Ba$_3$NaSi$_{23}$ silicon clathrate
functional: r2SCAN
volume: 20 Å^3/atom
experiment: volume 20.09 Å³/atom (diffraction)

Mn$_6$Li$_5$O$_{12}$ in P1
functional: r2SCAN+U
largest magnetic moment from the spin density integrated over an atomic sphere: 3.30 Bohr magnetons